DFT results

Formula & Space group & System & observed & Theory & Remark & Result \\
\hline
CdHgZn$_{2}$S$_{4}$ & P3m1, No. 156 & - & - & Stillinger-Weber (force field) & - & c$_{44}$ 27.42 GPa; VRH Poisson's ratio 0.323; longitudinal sound velocity v$_{l}$ (polycrystalline) 4.879 km/s; transverse wave speed c$_{T}$ in a polycrystalline solid 2.492 km/s; elastic Debye temperature θ$_{D}$ 295.6 K \\
ordered Hf$_{2}$Ge$_{0.5}$Si$_{0.5}$ & I422, No. 97 & - & - & r2SCAN+D3(BJ)-ATM & - & N(E) within ~0.4 eV of E$_{F}$ 0.408 states/eV per atom \\
TaReSi & P-62m & - & - & HSE & - & N(E) within ~0.2 eV of E$_{F}$ 0.526 states/eV per atom \\
chalcopyrite ZnSiP$_{2}$ & - & - & band gap 2.07 eV (chalcopyrite, 298 K, pseudodirect, possibly indirect) & HSE & - & theoretical E$_{gap}$ 2.03 eV \\
V$_{8}$NiPd$_{2}$Pt & C2/m, No. 12 & - & - & vdW-DF-cx & - & N(E) within ~0.4 eV of E$_{F}$ 1.049 states/eV per atom \\
GaAl$_{3}$As$_{3}$Sb & R3m, No. 160 & - & - & GFN1-xTB (tight binding) & - & volume 23.2 Å^3/atom \\
AuSn$_{2}$ & C2/m, No. 12 & - & - & mBEEF & doubtful: it relaxed to a cell whose proportions differ from the given one's by over 8% & N(E) within ~0.2 eV of E$_{F}$ 0.410 states/eV per atom \\
Y2In2GaN5 & R-3m & -2.25% biaxial strain in the (10-10) plane, other dimensions held & - & r²SCAN & - & theoretical E$_{gap}$ 1.97 eV \\
NbZrGe$_{2}$As$_{2}$ & P4mm, No. 99 & - & - & OFR2 & - & enthalpy of formation -0.66 eV atom⁻¹ \\
Ni$_{4}$SnSiO$_{8}$ & F-43m, No. 216 & at 2 gigapascals & - & r²SCAN & - & highest spin magnetic moment among all atomic sites 1.668 μ_B \\
AsF3 & Cmcm & - & - & PET-OMat-S+D3(BJ) (machine-learned potential) & - & volume 14.4 Å^3/atom \\
Ni$_{8}$B$_{3}$C & P422, No. 89 & - & - & HISS & - & volume 8.3 Å^3/atom \\
CaZrBi$_{2}$ & R-3m, No. 166 & -2.4% [1-100] uniaxial strain & - & r²SCAN & - & lattice parameter c 22.61 Å; density 7.665 g/cc; mean NN distance 3.047 Å; min. Bi–1NN distance 2.999 Å; longest center-to-vertex distance in the Bi coordination polyhedron 3.203 Å; average transverse strain 0.755 % \\
rock-salt SrO & Fm-3m & - & volume 17.18 Å³/atom (diffraction) & PET-OMat-S (machine-learned potential) & - & volume 17.6 Å^3/atom \\
Ca3ZnAl3Cd2 & P-62m & - & - & GGA-PBEsol & - & volume 22.3 Å^3/atom \\
InN & F-43m, No. 216 & ε$_{biax}$ = -3% in the (110) plane & InN (F-43m): highest zone-centre phonon 457 cm⁻¹ (film, Raman scattering) & GGA-PBEsol & without LO-TO splitting & ω$_{max}$(Γ) 481 1/cm \\
SrZn2 & I41/amd & - & - & r²SCAN & - & resistivity ρ at 300 K 31.8 uOhm cm \\
Ti$_{3}$VCN$_{3}$ & P4mm, No. 99 & - & - & GGA-PBEsol & - & c$_{33}$ 645.5 GPa; c$_{44}$ 178.2 GPa; VRH Poisson's ratio 0.223; longitudinal sound velocity v$_{l}$ (polycrystalline) 10.10 km/s; transverse wave speed c$_{T}$ in a polycrystalline solid 6.029 km/s; elastic Debye temperature θ$_{D}$ 947.8 K \\
Ba$_{2}$ScTiO$_{6}$ & Fm-3m, No. 225 & - & - & GGA-PBEsol & - & volume 13.4 Å^3/atom \\
TaRu$_{2}$ & P6$_{3}$/mmc, No. 194 & - & - & LDA & doubtful: it includes the strain energy of another functional's geometry & enthalpy of formation -0.13 eV atom⁻¹ \\
W2Pt3 & I4/mmm & - & - & GGA-PBEsol & - & lowest Γ-point phonon frequency excluding acoustic modes (imaginary reported as negative) 64.06 1/cm \\
Al$_{2}$InGaPSb$_{3}$ & Amm2, No. 38 & - & - & HISS+SOC & doubtful: the gap is so narrow that the bands may be crossed or inverted & theoretical direct band gap 0.063 eV \\
TaO & R-3m & - & - & LDA & - & lowest Γ-point phonon frequency excluding acoustic modes (imaginary reported as negative) 193.1 1/cm \\
C & Fd-3m, No. 227 & applied [110]–[001] shear of +4.5% & unstrained C (diamond, Fd-3m): thermal conductivity 2000 W/(m K) (293 K) & GGA-PBEsol & - & lowest Γ-point phonon frequency excluding acoustic modes (imaginary reported as negative) 1247 1/cm; average lattice thermal conductivity at room temperature 2227 W/mK; directionally averaged lattice thermal conductivity at room temperature without isotope scattering 3064 W/mK \\